Measurements on Mg2GeO4 (olivine, Pnma) find a density of 4.018 g/cm³ (298 K). Calculations on Mg2GeO4 [P-3m1, no. 164] with PBE yield a lattice parameter a of 6.066 Å, a c lattice constant of 4.993 Å, a theoretical density of 3.866 g/cm3, an average distance from each atom to its closest neighbor of 1.871 Å, a shortest Mg nearest-neighbour distance of 2.044 Å and a longest Mg bond length in the first coordination shell of 2.232 Å.
Calculations on In3GaPAs3 [Pmm2, no. 25] (-1.5% uniaxial strain along [100]) with PBEsol yield a lattice parameter a of 4.127 Å, a unit-cell edge length b of 4.197 Å, a c lattice constant of 11.98 Å, a theoretical density of 5.362 g/cm3, an average distance from each atom to its closest neighbor of 2.538 Å and a shortest Ga nearest-neighbour distance of 2.476 Å.
Calculations on MgScGaO4 [R3m, no. 160] (+1.5% biaxial strain in the (0001) plane) with r2SCAN yield a lattice parameter a of 3.353 Å, a c lattice constant of 24.70 Å, a theoretical density of 4.205 g/cm3, an average distance from each atom to its closest neighbor of 1.977 Å, a shortest Ga nearest-neighbour distance of 1.911 Å and a longest Ga bond length in the first coordination shell of 1.955 Å.
With PBE, we obtain for In4P2AsSb [R3m, no. 160] (+1.6% biaxial strain in the (0001) plane) a lattice parameter a of 4.440 Å, a c lattice constant of 42.62 Å, a theoretical density of 4.916 g/cm3, an average distance from each atom to its closest neighbor of 2.645 Å, a shortest Sb nearest-neighbour distance of 2.794 Å and a longest Sb bond length in the first coordination shell of 2.868 Å.
Calculations on Cd3S2Se [P3m1, no. 156] (+1.5% biaxial strain in the (0001) plane) with PBE yield a lattice parameter a of 4.313 Å, a c lattice constant of 20.52 Å, a theoretical density of 4.826 g/cm3, an average distance from each atom to its closest neighbor of 2.597 Å, a shortest Cd nearest-neighbour distance of 2.571 Å and a longest Cd bond length in the first coordination shell of 2.689 Å.
With PBEsol, we obtain for MgZnO2 [Cm] (at 12 GPa) a lattice parameter a of 11.25 Å, a unit-cell edge length b of 3.219 Å, a c lattice constant of 5.501 Å, a theoretical density of 4.629 g/cm3 and an average distance from each atom to its closest neighbor of 1.915 Å.
Measurements on CsCuO2 (Cmcm) find a = 5.22, b = 12.19, c = 5.43 Å (diffraction, on the paper's own axes). Calculations on CsCuO2 [Cmcm, no. 63] (-0.75% biaxial strain in the (001) plane) with PBEsol yield a lattice parameter a of 5.220 Å, a unit-cell edge length b of 11.90 Å, a c lattice constant of 5.462 Å, a theoretical density of 4.473 g/cm3, an average distance from each atom to its closest neighbor of 2.092 Å and a shortest O nearest-neighbour distance of 1.826 Å.
Calculations on TiNbCo4Al2 [P-4m2, no. 115] with PBE yield a lattice parameter a of 3.564 Å, a c lattice constant of 8.109 Å, a theoretical density of 6.939 g/cm3, an average distance from each atom to its closest neighbor of 2.521 Å, a shortest Co nearest-neighbour distance of 2.520 Å and a longest Co bond length in the first coordination shell of 2.733 Å.